## Ru3Nb2 (R-3m), cell parameters taken from Mo2Ru3
DFT (PBE) results
mean distance to the nearest neighbour: 2.706 Å
mean distance from the Nb site to its 12 nearest neighbours: 2.759 Å

## thallium monotelluride (I4/mcm)
PET-OMat-S (machine-learned potential) results
volume: 35 Å³/atom
measured: TlTe (P42/nmc): volume = 31.97 Å³/atom (diffraction)

## ordered NiSi0.25Ge0.75 (R3)
PET-OMat-S (machine-learned potential) results
volume: 13 Å³/atom

## YSi2NbO8 (I-4m2)
RPBE results
remark: doubtful: it includes the strain energy of another functional's geometry
formation energy: -2.6 eV/atom

## SnTiCd2O6 (R3), (0001) biaxial strain, ε = -2%
DFT (PBEsol) results
strain normal to the (0001) plane: 2.249 %

## PbGe2 (P3m1)
DFT (r2SCAN) results
density of states within about 0.4 eV of the Fermi level: 0.295 states/eV per atom

## CuAgCl2 (R3m)
AM05 results
hole mass (harmonic mean over directions): 0.808 m_e

## NiFeBa3O6 (R-3c)
PBE+U results
volume: 15 Å³/atom

## orthorhombic magnesium germanium nitride (Pna21), uniaxial strain ∥ [001]: +1.5%, transverse dimensions constant
SevenNet-l3i5 (machine-learned potential) results
energy relative to the unstrained cell: 2.239 meV/atom
uniaxial stress, positive in tension: 3.941 GPa

## AlB5N6 (R32), +0.8% [11-20] uniaxial strain
PBE+D3(BJ) results
mean transverse strain: -0.138 %

## PbGe7 (P3m1)
DFT (PBEsol) results
density: 5.981 g/cm³
mean distance to the nearest neighbour: 2.495 Å
lattice constant a: 4.099 Å
lattice constant c: 13.65 Å
mean distance from the Pb site to its 4 nearest neighbours: 2.660 Å

## Mg2Li2NP (R3m)
SevenNet-0 (machine-learned potential) results
shear modulus (Hill average): 46.37 GPa
Young's modulus (Hill average): 116.7 GPa
elastic constant C11: 128.1 GPa
elastic constant C12: 60.00 GPa
elastic constant C13: 47.47 GPa
elastic constant C33: 161.2 GPa

## Ni6ScAsP3 (P-6m2), -1.2% [0001] uniaxial strain
WC results
volume: 12 Å³/atom

## ordered Sn0.5Ge0.25Si0.25 (R3m)
SevenNet-0 (machine-learned potential) results
formation energy: 0.1 eV/atom

## half-Heusler SnPtTi (F-43m), (001)-plane biaxial strain: +3%, cell clamped out of plane
DFT (PBEsol) results
mean distance to the nearest neighbour: 2.718 Å
shortest distance from Ti to its first shell of neighbours: 2.718 Å
longest distance from Ti to its first shell of neighbours: 2.718 Å

## Fe2Pt3Ni3 (P-4m2), -2% biaxial strain in the (001) plane
PET-OMat-S (machine-learned potential) results
volume: 13 Å³/atom